Calculated properties

Crystal	Symmetry	Method	Result	lab value
pyrite ferrous disulfide	-	GGA-PBE	cell parameter a 5.404 Å	a = 5.42 Å (C2 (pyrite type), diffraction)
C15 YFe2	Fd-3m	r²SCAN	cell parameter a 7.360 Å	a = 7.36 Å
NdVO4	I41/amd	vdW-DF3-opt2	cell parameter a 7.354 Å; unit-cell parameter c 6.436 Å	a = 7.329, c = 6.436 Å (zircon)
CrSb2	Pnnm	GGA-PBE	cell parameter a 6.040 Å; unit cell dimension b 6.907 Å; unit-cell parameter c 3.315 Å	a = 6.034, b = 6.866, c = 3.266 Å (polycrystal, X-ray diffraction, on the paper's own axes)
β-silver monoiodide	P6_3mc	GGA-PBEsol	cell parameter a 4.562 Å; unit-cell parameter c 7.450 Å	a = 4.596, c = 7.5 Å (iodargyrite, zincite type, 298 K, X-ray diffraction)
monoclinic TiCl4 (tetrachlorotitanium)	P2_1/c	revPBE+D3	cell parameter a 9.563 Å; unit cell dimension b 6.429 Å; unit-cell parameter c 9.567 Å; angle β between lattice vectors a and c 101.90 deg	-
SbTeI	C2/m	vdW-DF3-opt2	cell parameter a 13.719 Å; unit cell dimension b 4.243 Å; unit-cell parameter c 9.220 Å; angle β between lattice vectors a and c 128.36 deg	a = 13.698, b = 4.229, c = 9.191 Å (monoclinic, single crystal, single-crystal XRD, on the paper's own axes)
orthorhombic Ga2Sn2S5	Pna2_1	r²SCAN+D3	cell parameter a 12.416 Å; unit cell dimension b 6.254 Å; unit-cell parameter c 10.869 Å	a = 12.41, b = 6.22, c = 10.88 Å (diffraction, on the paper's own axes)
pseudo-hollandite TlCr5Se8	-	r²SCAN	cell parameter a 18.945 Å; unit-cell parameter c 9.095 Å; angle β between lattice vectors a and c 105.33 deg	a = 18.699, b = 3.594, c = 8.942 Å (diffraction, on the paper's own axes)
cubic MgS (magnesium monosulfide)	F-43m	vdW-DF3-opt2	cell parameter a 5.664 Å	a = 5.62 Å (zincblende)
Cs3Bi2I6Cl3	P-3m1	GGA-PBE	cell parameter a 8.433 Å; unit-cell parameter c 10.333 Å	a = 8.244, c = 10.034 Å (trigonal layered <111> halide perovskite, 300 K, synchrotron powder XRD refinement)
orthorhombic KH3Se2O6 (potassium trihydrogen selenite)	Pbcn	PBE+D3	cell parameter a 16.005 Å; unit cell dimension b 6.272 Å; unit-cell parameter c 6.384 Å	-
beta-plumbic oxide	P4_2/mnm	GGA-PBEsol	cell parameter a 5.006 Å; unit-cell parameter c 3.412 Å	a = 4.98, c = 3.4 Å (rutile type, X-ray diffraction)
InNbO4	P2/c	revPBE+D3	cell parameter a 4.871 Å; unit cell dimension b 5.835 Å; unit-cell parameter c 5.171 Å; angle β between lattice vectors a and c 91.00 deg	a = 4.843, b = 5.771, c = 5.149 Å (powder X-ray diffraction at ambient conditions, on the paper's own axes)
antifluorite disodium selenide	Fm-3m	r²SCAN-L	cell parameter a 6.738 Å	a = 6.823 Å (antifluorite)
K2FeGe3Se8	P21	rev-vdW-DF2	cell parameter a 7.422 Å; unit cell dimension b 12.193 Å; unit-cell parameter c 17.614 Å; angle β between lattice vectors a and c 96.61 deg	-
C15 HfCo2	-	r²SCAN+rVV10	cell parameter a 6.866 Å	a = 6.918 Å (C15 Cu2Mg type)
Hg3AsS4Br	P63mc	DFT-LDA	cell parameter a 7.380 Å; unit-cell parameter c 8.935 Å	a = 7.43, c = 9.364 Å (hexagonal)
Tl3PS4	Pnma	revTPSS	cell parameter a 8.826 Å; unit cell dimension b 10.802 Å; unit-cell parameter c 9.068 Å	a = 8.733, b = 10.849, c = 8.959 Å (diffraction, on the paper's own axes)
jamesonite (Pb4FeSb6S14)	-	rVV10	cell parameter a 3.983 Å; unit cell dimension b 19.427 Å; unit-cell parameter c 15.841 Å; angle β between lattice vectors a and c 91.35 deg	-
monoclinic LiV3O8 (lithium trivanadate)	P2_1/m	HSE06+D3	cell parameter a 6.536 Å; unit cell dimension b 3.525 Å; unit-cell parameter c 11.607 Å; angle β between lattice vectors a and c 104.60 deg	-
K4Ge(P2S6)2	C2/c	GGA-PBEsol	cell parameter a 12.026 Å; unit cell dimension b 7.847 Å; unit-cell parameter c 23.159 Å; angle β between lattice vectors a and c 99.87 deg	-
ZrIrSn	P-62c	HSE	cell parameter a 7.327 Å; unit-cell parameter c 7.352 Å	a = 7.321, c = 7.322 Å (single crystal, single-crystal X-ray diffraction)
tetragonal barium dicarbide	I4/mmm	vdW-DF3-opt2	cell parameter a 4.324 Å; unit-cell parameter c 7.196 Å	a = 4.4, c = 7.06 Å (C11 type)